DFT results

crystal & space group & case & functional & remark & result & experiment \\
\hline
(100) tetragonal Ta$_2$Ga$_3$ surface & P4/m & d$_{slab}$ = 9.6 Å & DFT-PBE & - & work function 4.2 eV & - \\
(110) tetragonal GeSiC$_2$ surface & I$\bar{4}$2d & 9.5 Å film with H-terminated surfaces & HSE06@PBE & - & E$_{vac}$ − E$_{CBM}$ 2.3 eV & - \\
low cristobalite (silica) & - & - & DFT-r2SCAN & - & formation energy from the elements -3.0 eV per atom & formation enthalpy = -909.5 kJ/mol (α-cristobalite, 298 K) \\
tetragonal Ba$_2$PbTiO$_6$ & P4mm & neutral titanium monovacancy, 40-atom host supercell, chemical potentials taken from the elemental phases & DFT-PBE & - & E$_{form}$ 14.4 eV & - \\
trigonal Al$_2$NP & P3m1 & silicon substituting for nitrogen (site 1 of 3), 1 out of 9 & PW91 & doubtful: it includes the strain energy of another functional's geometry & ΔE$_{sub}$ 3.6 eV & - \\
rhombohedral MnBi$_2$Te$_4$ & R$\bar{3}$m & - & PBE+D3(BJ) & - & average volume per atom 31 Å3/atom & volume = 31.69 Å³/atom (diffraction) \\
(11$\bar{2}$0) trigonal InY$_2$AlN$_4$ surface & P3m1 & d$_{slab}$ = 7.2 Å & HSE06@PBE & - & E$_{vac}$ − E$_{CBM}$ 2.3 eV & - \\
tetragonal MgZn$_2$As$_2$P$_4$ & P$\bar{4}$2m & - & DFT (LDA) & - & average volume per atom 20 Å3/atom & - \\